Calculated properties

| Formula | Symmetry | System | Functional | Remark | Result | experimental value |
|---|---|---|---|---|---|---|
| FeLiCl4 | I-4 | - | PET-OMat-S (machine-learned potential) | doubtful: it relaxed to a cell whose proportions differ from the given one's by over 8% | volume 30 Å3/atom | - |
| lead hafnate | R3c | - | RS-DDH | - | computed max. energy gap near EF 4.441 eV; computed electronic gap between occupied and empty levels 4.441 eV | PbHfO3 (perovskite, Pbam): band gap = 3.4 eV (optical measurement) |
| PbHgSe2 | P3m1 | - | r²SCAN | - | volume 30 Å3/atom | - |
| LaYCu2Si2 | P-3m1 | (11-20) surface, 4.1 Å film | r²SCAN | - | average nearest-neighbor distance 2.532 Å; distance between the top and bottom atomic planes of the slab 2.968 Å; shortest interatomic contact 2.364 Å | - |